r²SCAN run on InLa6Lu in Fm-3m, #225 finished: volume = 34 Å³ per atom
HSE run on calcium metaborate in Pbcn, #60 finished: volume = 11 Å³ per atom [measured: volume 10.98 Å³/atom (diffraction)]
r²SCAN run on Sr(BrO3)2·H2O in C2/c, #15 finished: volume = 13 Å³ per atom
r²SCAN run on BIrSr in P-6m2, #187 finished: volume = 18 Å³ per atom
r²SCAN+rVV10 run on MnO3Pt in R3c, #161 finished: volume = 11 Å³ per atom
r²SCAN run on HfZrZnN in Cmcm finished: volume = 15 Å³ per atom
r²SCAN+rVV10 run on GeH4N2 in C2/c, #15 finished: volume = 9 Å³ per atom
r²SCAN run on A15 Mo3Os finished: volume = 15 Å³ per atom [measured: volume 15.33 Å³/atom (diffraction)]
r²SCAN+rVV10 run on PoCl4 in I41/amd finished: volume = 25 Å³ per atom
r²SCAN run on Ni6SbTe2 in I4mm, #107 finished: volume = 15 Å³ per atom
r²SCAN+rVV10 run on C3Cl2Hf2Zr2 in P-3m1, #164 finished: volume = 16 Å³ per atom
GGA-PBEsol run on LiSc2O3 in P-3m1 finished: volume = 10 Å³ per atom
r²SCAN run on LaSb2Zn in P4/nmm, #129 finished: volume = 27 Å³ per atom
r²SCAN+rVV10 run on SnICl in P63mc finished: volume = 35 Å³ per atom
r²SCAN run on As2Cu3KNa2 in R-3m, #166 finished: volume = 21 Å³ per atom
r²SCAN run on gamma-trilithium nitride finished: volume = 8 Å³ per atom [measured: Li3N (P6/mmm): volume 11.36 Å³/atom (diffraction)]
r²SCAN run on Ca2HHfN2 in P-3m1, #164 finished: volume = 14 Å³ per atom
r²SCAN run on PbSm3Ga5O14 in P3 finished: volume = 13 Å³ per atom
r²SCAN+rVV10 run on C6Ca2P in P-3m1, #164 finished: volume = 14 Å³ per atom
r²SCAN run on Rb2SrGeO4 in P21/m finished: volume = 19 Å³ per atom
r²SCAN+rVV10 run on F4NaTl in P4/mmm, #123 finished: volume = 13 Å³ per atom
r²SCAN+rVV10 run on K4HfTe3Br2 in Cmcm finished: volume = 35 Å³ per atom
r²SCAN run on K2SeF6 in P-3m1 finished: volume = 15 Å³ per atom
r²SCAN run on P3Pt4SiSr4 in R3, #146 finished: volume = 22 Å³ per atom